DFT results

* ordered Sn0.5Ge0.5 (P-6m2), +3% isotropic strain within the (11-20) plane: LAK calculated band-gap energy 0.00 eV
* Ag2 Li1 (P6/mmm): PET-OMat-S (machine-learned potential) heat of formation -0.10 eV atom⁻¹
* MgZnAs2O7 (C2), C2 order with 33% unlike pairs: SevenNet-0+D3(BJ) (machine-learned potential) K0 111 GPa
* Ag1 Co1 (P-6m2), ε_[11-20] = -3.6%, uniaxial: EAM (force field) average volume per atom 14.1 A^3/atom
* ordered ZrSe1.5Te0.5 (P-3m1): PBE+D3(BJ) density of electronic states g(E) within roughly 0.4 eV on either side of the Fermi level 0.233 states/eV per atom
* Fe2AsBr (P3m1), at 4 GPa: HSE calculated band-gap energy 0.00 eV
* wurtzite InSb (P63mc), -1% biaxial strain in the (0001) plane: LDA (remark: without LO-TO splitting) highest Γ-point phonon frequency 184 cm⁻¹; vs experiment: unstrained InSb (zincblende, F-43m): highest zone-centre phonon 179.6 cm⁻¹ (300 K, polarized micro-Raman)
* Co2 Cu1 (P-6m2), at the lattice parameters of RhCo2: GGA-PBE magnetic moment per atom 1.10 Bohr magnetons per atom
* Bi1 Pt1 (Pm-3m): optB88-vdW K0 103 GPa
* Hg2 Pb3 S5 (C2/m): r²SCAN avg. NN distance at the S site (6 neighbors) 2.905 angstrom
* Hf1 N4 Si2 (Imma): r2SCAN+rVV10 conduction-band effective mass 0.38 m_0
* Fe1 Ni6 Pt1 (Cmcm), +1.5% isotropic strain within the (010) plane: WC magnetic moment per atom 0.86 Bohr magnetons per atom
* Pb2SSe (P4/nmm), +1.5% biaxial strain in the (001) plane: PET-MAD-S 1.6 (machine-learned potential) total energy per atom referenced to zero strain 4.977 meV atom⁻¹, ⟨σ∥⟩ (tension positive) 1.813 GPa
* Fe2TiO5 (Cmc21), -1.5% uniaxial strain along [100]: GGA-PBE hole conductivity effective mass (directional harmonic mean) 1.359 m_0, maximum site-projected spin moment 3.869 μB, total energy per atom referenced to zero strain 1.255 meV atom⁻¹, uniaxial tensile stress (negative in compression) -2.230 GPa
* O6 Pb1 Sr2 Zr1 (P4/mmm): WC K0 141 GPa
* Ag1 Li1 (P4/mmm): LDA C13 56.76 GPa, C33 70.28 GPa, C44 37.93 GPa, νH 0.389
* Nb2 O8 Ti1 W1 (Pm), -0.8% isotropic strain within the (001) plane: GGA-PBE density of electronic states g(E) within roughly 0.4 eV on either side of the Fermi level 0.477 states/eV per atom, ⟨σ∥⟩ (tension positive) -2.174 GPa
* Br4 Cu3 F2 (I4/mmm): PET-MAD-S 1.6 (machine-learned potential) lowest optical-branch frequency at the BZ center (negative for an imaginary mode) -35.96 cm⁻¹
* α-Fe: LAK density of electronic states g(E) within roughly 0.2 eV on either side of the Fermi level 0.732 states/eV per atom, mean carrier speed at the Fermi energy 4.918 10⁵ m/s, spin polarization P close to the Fermi level -68.68 %, maximum site-projected spin moment 2.857 μB; vs experiment: ordered moment 2.2 μB (for Fe, polarized neutron diffraction)
* PtCoAl2 (P4/mmm): SCAN calculated band-gap energy 0.00 eV
* Mo2 Ti1 (Fmmm): GGA-PBE lattice parameter a 3.152 angstrom, cell parameter along the b axis 4.569 angstrom, lattice constant c 13.27 angstrom, volumetric mass density 8.337 g/cm³, mean nearest-neighbour distance 2.697 angstrom, shortest Ti–X distance (X in the first shell) 2.733 angstrom
* hcp Zn (P63/mmc), +1% uniaxial strain along [0001]: PBE+D3(BJ) average volume per atom 14.5 A^3/atom; vs experiment: unstrained Zn (P63/mmc): volume 15.21 Å³/atom (diffraction)
* Ir1 Pd1 Si2 (Pmc2_1): MACE-MPA-0 (machine-learned potential) lowest optical-branch frequency at the BZ center (negative for an imaginary mode) 67.16 cm⁻¹
* Ir1 O4 Ta1 (P2_1/c), under an applied pressure of 20 GPa: r²SCAN conduction-band effective mass 0.84 m_0